DFT results

DFT-PBEsol run on monoclinic NaOH (P21/m), (010) surface, 5.1 Å film finished: E_surf = 0.50 J m-2
DFT-PBEsol run on MgZnO2 (Pmn21), neutral Zn-on-Mg antisite, under +2% of biaxial strain in the (001) plane ({0001} on the underlying hexagonal axes), 32-atom cell, from the pure elements finished: defect formation enthalpy ΔHf = 2.45 eV
DFT-PBEsol run on TaWN2 (Cm), (010) surface, 4.5 Å film finished: E_surf = 1.63 J m-2
DFT-PBE run on hexagonal HfZr (P-6m2), substitutional Mo impurity at the Zr site, 1 in 18 finished: ΔE_sub = 1.06 eV
MACE-MPA-0 (machine-learned potential) run on ScNbCo2Sb2 (R3m) finished: average volume per atom = 18.1 Å³/atom
DFT-r2SCAN run on trigonal InAl5N6 (P31m), substitutional Sn impurity at the Al site (site 1 of 2), 1 in 15 finished: unit cell dimension a = 5.553 angstrom, unit-cell edge length c = 5.154 angstrom, mean dopant-site bond length (CN = 4) = 2.133 angstrom, ΔV_atom/V_atom = 3.080 %
PBE+D3(BJ) run on monoclinic BiSb3Te6 (Pm), 2D sheet, 2 layers finished: electron affinity = 4.32 eV
rigid-ion Morse (force field) run on orthorhombic strontium zirconate (Pnma) finished: average volume per atom = 14.0 Å³/atom; vs observed: volume = 13.79 Å³/atom (diffraction)
PBE+D3(BJ) run on trigonal SnGeS3Se (P3m1) finished: unit cell dimension a = 3.581 angstrom, unit-cell edge length c = 11.70 angstrom
DFT-r2SCAN run on α-PbO2-type titanium dioxide, (0 0 1) surface, 4.9 Å film finished: calculated min. direct gap = 2.827 eV; vs observed: bulk TiO2 (anatase, I41/amd): smallest direct gap = 3.5 eV
DFT-PBEsol run on orthorhombic NbTi3O8 (Cmmm), substitutional vanadium impurity at the Ti site (site 1 of 2), 1 in 6 finished: D(E) averaged from about 0.4 eV below to about 0.4 eV above EF = 0.358 states/eV per atom, degree of spin polarisation around EF = 45.51 %, total spin magnetic moment of the cell = 2.677 Bohr magnetons
DFT-r2SCAN run on tetragonal Mg5S3Te2 (I-4m2), (1 0 0) surface, 8.6 Å film finished: calculated min. direct gap = 2.680 eV
LAK run on ScBiO3 (R3c) finished: calculated maximum gap around the Fermi energy = 3.732 eV, calculated E_LUMO − E_HOMO = 3.732 eV
DFT-PBE run on rhombohedral In2Ga2AlAs5 (R3m) finished: unit cell dimension a = 4.183 angstrom, unit-cell edge length c = 51.41 angstrom, calculated density = 4.928 g/cm³, average distance from each atom to its closest neighbor = 2.531 angstrom, minimum nearest-neighbour distance = 2.471 angstrom
DFT-PBE run on rucklidgeite (PbBi2Te4) (R-3m), 2D sheet, 2 layers finished: electron affinity = 4.47 eV
HSE06@PBE run on rutile SnO2 (P42/mnm), (001) surface, 4.8 Å film finished: calculated min. direct gap = 2.280 eV; vs observed: bulk SnO2 (rutile, P42/mnm): band gap = 3.7 eV (0 K)
DFT-PBEsol run on BaSrMg2, (010) film, about 8 Å thick (on the ordered crystal's own axes) finished: D(E) averaged from about 0.2 eV below to about 0.2 eV above EF = 0.984 states/eV per atom
MEAM (force field) run on rhombohedral Ni2Cu3 (R-3m), (10-11) surface, 8.7 Å film finished: E_surf = 1.58 J m-2
DFT (LDA) run on orthorhombic Ti2WMoS8 (Pmm2) (remark: doubtful: the average over energy may be far from the value at the Fermi level itself, and can even change the other way) finished: D(E) averaged from about 0.4 eV below to about 0.4 eV above EF = 0.546 states/eV per atom
DFT-PBE run on C11b tungsten disilicide, neutral H interstitial defect, under +1% of biaxial strain in the (001) plane, 27-atom cell finished: D(E) averaged from about 0.4 eV below to about 0.4 eV above EF = 0.150 states/eV per atom
DFT-PBE run on orthorhombic MgNiF4 (Cmmm), (1 0 0) surface, 6.6 Å film finished: average distance from each atom to its closest neighbor = 1.958 angstrom, slab thickness d between the centres of the outermost atoms = 6.004 angstrom, minimum nearest-neighbour distance = 1.909 angstrom
DFT-PBE run on GaAl3PAs3 (R3m), (11-20) surface, 4.0 Å film finished: E_surf = 0.55 J m-2
DFT-HSE06 run on monoclinic Ta4AsP3 (C2) finished: calculated band gap = 0.00 eV
r2SCAN+D3(BJ) run on trigonal Zn3SiSe (P3m1), 2D sheet, 3 layers (remark: doubtful) finished: WF = 4.72 eV
PET-OMAD-S+D3(BJ) (machine-learned potential) run on paraguanajuatite (bismuth selenide) finished: average volume per atom = 26.6 Å³/atom; vs observed: volume = 28.38 Å³/atom (diffraction)
DFT-PBE run on V2AlC MAX phase (P63/mmc) finished: unit cell dimension a = 2.914 angstrom, unit-cell edge length c = 13.15 angstrom, calculated density = 4.839 g/cm³, average distance from each atom to its closest neighbor = 2.202 angstrom, minimum nearest-neighbour distance = 2.022 angstrom; vs observed: a = 2.914, c = 13.19 Å (211 MAX phase), density = 4.81 g/cm³ (polycrystal)
CHGNet 0.3.0 (machine-learned potential) run on zinc-blende gallium nitride finished: average volume per atom = 11.7 Å³/atom; vs observed: GaN (P63mc): volume = 11.52 Å³/atom (diffraction)
HSE06@PBE run on orthorhombic LiGaSSe (Pmn2_1), (1 0 0) surface, 3.9 Å film finished: calculated band gap = 3.38 eV
rev-vdW-DF2 run on cubic NbC (niobium carbide) (F-43m), (1 1 0) surface, 3.4 Å film (remark: doubtful: it includes the strain energy of another functional's geometry) finished: E_surf = 2.32 J m-2; vs observed: NbC (Fm-3m): mean surface energy = 2.35 J/m²
revTPSS run on monoclinic KO3Cl, (0 1 0) surface, 5.6 Å film finished: valence band maximum below the vacuum level = 6.91 eV
PBEsol+D3(BJ) run on alpha-AgF2 (Pbca), sheet, 2 layers finished: D(E) averaged from about 0.2 eV below to about 0.2 eV above EF = 0.626 states/eV per atom
DFT-r2SCAN run on monoclinic Hf2V2CN3 (C2/m), (0 1 0) surface, 7.7 Å film finished: WF = 3.64 eV